DFT results

With DFT (LDA), we obtain for a film, in (110) orientation, of lead selenide PbSe (around 13 angstroms thick, outermost lead swapped out for germanium) an ionization potential (IP) of 5.46 eV.
Calculations on a 2D form of Hf2PSeSCl with DFT-PBE (remark: doubtful) yield an ionization potential (IP) of 5.29 eV.
Calculations on an antifluorite Mg2Sn(111) slab (15.6 Å slab) with DFT-PBEsol yield an ionization potential (IP) of 3.37 eV.
With DFT-HSE06, we obtain for the (10-10) surface of gallium indium nitride GaInN2 [R-3m] (5.4 Å slab) an ionization potential (IP) of 4.85 eV.
Calculations on the (11-20) surface of magnesium zinc sulfide Mg2ZnS3 [P-3m1] (3.6 Å slab) with DFT-PBEsol yield an ionization potential (IP) of 5.49 eV.
Calculations on a sheet of In5GaSe6 with DFT-PBEsol (remark: doubtful) yield an ionization potential (IP) of 5.92 eV.
With DFT-PBE, we obtain for a Cd5S4Se(100) slab [Imm2] (6.2 Å slab) an ionization potential (IP) of 5.83 eV.
With DFT (LDA), we obtain for an antifluorite Na2Te(111) slab (4.1 Å slab) an ionization potential (IP) of 4.36 eV.
With DFT-PBE, we obtain for the (110) surface of rock-salt NaCl [Fm-3m] (10.1 Å film) an ionization potential (IP) of 6.23 eV. When NaCl (Fm-3m) is measured, the ionisation energy is 8.54 eV (photoelectric threshold).
Calculations on the (010) surface of gallium aluminum phosphide GaAl2P3 [Imm2] (17.5 Å slab) with DFT (LDA) yield an ionization potential (IP) of 5.70 eV.
With HSE06@PBE, we obtain for a 2D form of SnGeSe2 [Pmc2_1] (2 ML) (remark: doubtful) an ionization potential (IP) of 5.16 eV.
Calculations on the (110) surface of indium aluminum nitride InAlN2 [I-42d] (6.7 Å slab) with DFT-PBE yield an ionization potential (IP) of 5.21 eV.
With DFT-PBEsol, we obtain for an InGaPSb(11-20) slab [P3m1] (8.4 Å slab) an ionization potential (IP) of 4.86 eV.
With HSEsol, we obtain for a 2D form of tungsten molybdenum selenide WMoSe4 [Pmma] (3 ML) an ionization potential (IP) of 5.37 eV.
Calculations on a sheet of PbCl2 with DFT-PBE yield an ionization potential (IP) of 7.34 eV.
Calculations on the (100) surface of rock-salt GeTe [Fm-3m] (18.0 Å film) with DFT-r2SCAN (remark: doubtful: the cells may differ in a second way, such as a distortion that only some of them made, so their differences needn't come from the stated change) yield an ionization potential (IP) of 4.26 eV.
With DFT-PBEsol, we obtain for the (110) surface of zinc-blende InP [F-43m] (4.2 Å film) an ionization potential (IP) of 5.39 eV. Measurements on the (110) surface of InP (F-43m) find an ionisation energy of 5.69 eV (zincblende, (110) face, 300 K, photoemission).
Calculations on a sheet of ZrSSe [P-3m1] (1 layer) with rSCAN (remark: doubtful) yield an ionization potential (IP) of 6.20 eV.
With HSE06@PBE, we obtain for a B4 MgO(10-10) slab (5.7 Å slab) an ionization potential (IP) of 6.92 eV. Experiment gives MgO (Fm-3m) an ionisation energy of 6.7 eV (MIES).
With HSE06@PBE, we obtain for a LaSO(110) slab [Cmce] (5.4 Å slab) an ionization potential (IP) of 4.66 eV.
With DFT-PBEsol, we obtain for a sheet of In3Ga3S3Te2Se (remark: doubtful) an ionization potential (IP) of 5.59 eV.
Calculations on a 2D form of orthorhombic GeS (1 monolayer) with PBE0@PBE yield an ionization potential (IP) of 5.66 eV. Experimentally, GeS (orthorhombic layered, Pnma) has an ionisation energy of 5.74 eV (XPS).
Calculations on a 2D form of BAs with PBE+D3 yield an ionization potential (IP) of 4.87 eV.
With PBE+D3(BJ), we obtain for a 2D form of bismuth telluride Bi2Te3 [R-3m] (2 ML) an ionization potential (IP) of 4.96 eV. As measured, Bi2Te3 (R-3m) has an ionisation energy of 5.3 eV (photoemission threshold).